cubic Laves phase HoRh2 was studied in DFT-PBEsol, where its lattice parameter along the a axis equals 7.412 Å. In experiments on HoRh2 (Fd-3m), a = 7.426 Å (C15 Cu2Mg type).
Within PBE+D3, Tl4CdI6 [P4/mnc, #128] is found to have a lattice parameter along the a axis of 9.131 Å and a c of 9.654 Å. In experiments on it, a = 9.232, c = 9.601 Å (293 K, diffraction).